Simulation summary

Formula, Symmetry, Case, Theory, Remark, Result, experimental value
hafnium titanium oxide (HfTi7O16), "P1, no. 1", under uniaxial strain of -2% in the [001] direction, GFN1-xTB (tight binding), -, volume per atom 9.8 Å^3/atom, -
strontium scandium gold oxide (Sr2ScAuO6), "Fm-3m, no. 225", -, HSE06, doubtful: the result may have an error that comes from the set-up or the analysis, electron band mass 0.50 m_e, -
intermetallic Co3Pd5, "P4/mmm, no. 123", biaxially strained by +1.5% in the (001) plane, r2SCAN, -, total magnetic moment per atom 0.98 μB/atom, -
C4H8N10O8, "P-1, no. 2", -, r2SCAN+D4, -, volume per atom 9.5 Å^3/atom, "volume = 9.79 Å³/atom (296 K, diffraction)"
Hf2Ir2Co2InGa, "I-4, no. 82", -, PBEsol+DMFT, -, max. long-lived d moment (PM state) 0.665 μB; largest unscreened (instantaneous) d-shell local moment 1.502 μB; quasi-particle mass in units of the bare band mass 2.030, -
C8H26Al2N4, P-1, -, r2SCAN+D3(BJ), -, volume per atom 8.2 Å^3/atom, -
potassium cerium silver sulfide (K2CeAg2S4), "C2/m, no. 12", under uniaxial strain of -1.5% in the [001] direction, r2SCAN, -, maximum distance from Ce to its first-shell neighbors 2.785 Å; average transverse strain 0.358 %, -
Mn2CoS2O4, Cm, +1.6% uniaxial strain along [010], HISS, -, largest local spin magnetic moment μ_spin 3.001 μB, -